Simulation summary

- SrS3 [P-421m]: DFT-HSE06 V/N 22.5 Å^3/atom
- hexagonal BaSi<sub>2</sub> (barium silicide) [P6/mmm, no. 191], under uniaxial strain of -0.5% in the [11-20] direction: DFT-r2SCAN (remark: without LO-TO splitting) highest-frequency Γ mode without LO–TO splitting 430 cm^-1 [lab value: BaSi2 (orthorhombic, Pnma): highest zone-centre phonon = 486 cm⁻¹ (film, Raman microscopy)]